{"formula": "Ga2In2AsSb3", "sg": "P1, no. 1", "case": "neutral missing gallium atom (v_Ga) (next to 4 Sb), 32-site supercell", "xc": "r²SCAN+D4", "theoretical HOMO-LUMO gap [eV]": 0.000}
{"formula": "HgZn5S3Se3", "sg": "P3m1", "xc": "r²SCAN+D3(BJ)", "remark": "doubtful: it includes the strain energy of another functional's geometry", "enthalpy of formation [eV per atom]": -0.8}
{"formula": "In3PAs2(010) surface", "sg": "Imm2, no. 44", "case": "19.0 Å thick", "xc": "PBEsol", "E_vac − E_CBM [eV]": 4.3}
{"formula": "GeO2", "case": "(001)-oriented film, ≈9 Å thick, O → Se substitution at the outermost O sites", "xc": "optB88-vdW", "E_vac − E_CBM [eV]": 5.3}
{"formula": "cubic RbBH4(001) surface", "sg": "F-43m, no. 216", "case": "17.4 Å thick", "xc": "HSE06", "E_vac − E_CBM [eV]": 0.8}
{"formula": "Cd2Ca2SbAsI2", "sg": "Fmm2, no. 42", "xc": "WC", "energy of mixing ΔE_mix (reference states: CaCdAsI and CaCdSbI, both in space group Pmm2) [meV per atom]": -0.619}
{"formula": "GaAl5As6", "sg": "Pmm2", "case": "Sb substituting for As (site 2 of 4), 1 in 12", "xc": "MS2", "theoretical largest spacing between adjacent energy levels near the Fermi level [eV]": 1.426, "theoretical HOMO-LUMO gap [eV]": 1.426}
{"formula": "titanium platinum silicide (TiPtSi)", "sg": "Pnma, no. 62", "case": "(001) surface, 14.8 Å thick", "xc": "PBE", "surface energy [J/m^2]": 2.3}
{"formula": "Pt9Ga2Sn intermetallic", "sg": "P-3m1, no. 164", "xc": "PET-OMat-S (machine-learned potential)", "bulk modulus [GPa]": 200}
{"formula": "beta-GaInO3", "xc": "PBEsol", "volume per atom [A^3/atom]": 12, "experiment": "GaInO3 (P63/mmc): volume 11.42 Å³/atom (diffraction)"}
{"formula": "Al2PAs", "sg": "P3m1, no. 156", "xc": "r2SCAN", "unit-cell parameter a [Å]": 3.936, "c lattice constant [Å]": 19.41}
{"formula": "BaSnS2", "sg": "P21/c", "xc": "r2SCAN", "unit-cell parameter a [Å]": 6.142, "length of lattice vector b [Å]": 12.30, "c lattice constant [Å]": 6.302, "mass per unit volume [g/cm³]": 4.494, "avg. NN distance rNN [Å]": 2.707, "lattice angle β of the conventional cell [degrees]": 96.49, "experiment": "a = 6.092, b = 12.162, c = 6.246 Å (monoclinic, P21/c setting, powder XRD, on the paper's own axes), density 4.6298 g/cm³ (monoclinic, X-ray density)"}
{"formula": "tantalum niobium phosphide (TaNb3P4)", "sg": "C2, no. 5", "xc": "MACE-MPA-0 (machine-learned potential)", "polycrystalline transverse sound velocity [km/s]": 3.854, "θD from the mean sound velocity [K]": 511.6}
{"formula": "La2TaNbO8", "sg": "C2", "xc": "r2SCAN", "volume per atom [A^3/atom]": 14}
{"formula": "Au(001) surface", "sg": "Fm-3m, no. 225", "case": "10.2 Å thick", "xc": "revPBE", "remark": "doubtful: it includes the strain energy of another functional's geometry", "surface energy [J/m^2]": 0.6, "experiment": "Au (Fm-3m): mean surface energy 1.41 J/m² (near melting point)"}
{"formula": "Ga2S2Te", "sg": "I41md, no. 109", "case": "neutral missing sulfur atom (v_S), 30-atom supercell, referenced to the pure elements", "xc": "BLYP", "remark": "doubtful: it includes the strain energy of another functional's geometry", "defect formation energy [eV]": 1.8}
{"formula": "Na4MgTe2Cl2", "sg": "I4/mmm", "xc": "PET-OMat-S+D3(BJ) (machine-learned potential)", "lowest q = 0 optical phonon frequency ν_opt (minus sign if imaginary) [cm-1]": 56.66}
{"formula": "θ-TaN", "sg": "P-6m2, no. 187", "case": "neutral missing nitrogen atom (v_N), 36-site supercell", "xc": "PBEsol", "average outward displacement of the defect's nearest neighbors [Å]": 0.007, "maximum host-atom displacement [Å]": 0.009}
{"formula": "WSTe", "sg": "Cm, no. 8", "case": "2D sheet, 1 ML", "xc": "optB88-vdW", "remark": "doubtful", "E_vac − E_CBM [eV]": 3.3}
{"formula": "iron iodide (FeI2)", "case": "gallium atom occupying an iron lattice site (Ga_Fe) in a sheet, in-plane strain εxx = εyy = +0.5%, 25% Ga", "xc": "PBE", "remark": "not the ground state; doubtful: the average over energy may be far from the value at the Fermi level itself, and can even change the other way", "D(E) averaged from about 0.4 eV below to about 0.4 eV above EF [states/eV per atom]": 0.790}
{"formula": "Ag3Ca3AsP2", "sg": "P-62m, no. 189", "xc": "PBEsol", "C44 [GPa]": 50.16, "highest Gamma-point phonon wavenumber of the calculated cell [cm-1]": 270.6, "energy of mixing ΔE_mix (reference states: CaAgP and CaAgAs, both in space group P-62m) [meV per atom]": -0.772, "Poisson's ratio νH in the Hill approximation": 0.247, "longitudinal wave velocity of the polycrystalline aggregate [km/s]": 5.008, "polycrystalline transverse sound velocity [km/s]": 2.903}
{"formula": "InGaS2", "sg": "P-3m1", "case": "sheet, 2 layers", "xc": "PBEsol+D3(BJ)", "IP [eV]": 5.8}
{"formula": "WC", "sg": "Fm-3m", "xc": "PBEsol", "unit-cell parameter a [Å]": 4.346, "mass per unit volume [g/cm³]": 15.85, "avg. NN distance rNN [Å]": 2.173, "average distance from W to its 6 nearest neighbors [Å]": 2.173, "experiment": "a = 4.252 Å (β, B1 (rock-salt), single-phase cubic); WC (P-6m2): density 15630 kg/m³ (298 K)"}
{"formula": "Zn4S3Se", "sg": "Pm, no. 6", "case": "chlorine atom occupying a sulfur lattice site (Cl_S) (site 3 of 3), 16.7% Cl substitution", "xc": "PBEsol", "theoretical largest spacing between adjacent energy levels near the Fermi level [eV]": 1.568, "theoretical HOMO-LUMO gap [eV]": 0.000}
{"formula": "barium strontium zirconium oxide (BaSrZr2O6)", "sg": "I-42m, no. 121", "case": "(100) surface, 5.8 Å thick", "xc": "rigid-ion Morse (force field)", "surface energy [J/m^2]": 1.8}
{"formula": "Zn2HgSeTe2", "sg": "Cm, no. 8", "case": "neutral missing tellurium atom (v_Te) (next to 1 Hg and 3 Zn), (10-10) biaxial strain ε = +4.5% (indexed on the ordered crystal's axes), 24 atoms per cell", "xc": "PBEsol", "average outward displacement of the defect's nearest neighbors [Å]": -0.564, "maximum host-atom displacement [Å]": 3.628}
{"formula": "SiGe3N4O2", "sg": "P1, no. 1", "xc": "PBEsol", "theoretical largest spacing between adjacent energy levels near the Fermi level [eV]": 3.131, "theoretical HOMO-LUMO gap [eV]": 3.131}
{"formula": "SnGeS2Se2", "sg": "Cm", "case": "sheet, 2 layers", "xc": "LDA", "E_vac − E_CBM [eV]": 5.9}
{"formula": "SnGe2Si5", "sg": "R3m, no. 160", "case": "neutral tin-on-silicon antisite (Sn_Si) (site 1 of 5), 32-atom supercell, referenced to the pure elements", "xc": "MACE-MPA-0 (machine-learned potential)", "defect formation energy [eV]": 0.3}
{"formula": "Ga3As2Sb", "sg": "C2, no. 5", "xc": "HSE06@PBE", "theoretical energy band gap [eV]": 0.9}
{"formula": "AlSb", "sg": "F-43m", "case": "(110) surface, 4.4 Å film", "xc": "PBE+D3(BJ)", "IP [eV]": 4.9, "experiment": "ionisation energy 5.22 eV (single crystal, (110) face, 2e+17 carriers per cm³, 300 K, p-type, photoemission threshold)"}
{"formula": "GeSi3O8", "sg": "P-4, no. 81", "case": "nitrogen atom occupying an oxygen lattice site (N_O) (next to 2 Si), on 1 of 16 sublattice sites", "xc": "HSE06@PBE", "remark": "doubtful", "theoretical largest spacing between adjacent energy levels near the Fermi level [eV]": 2.906}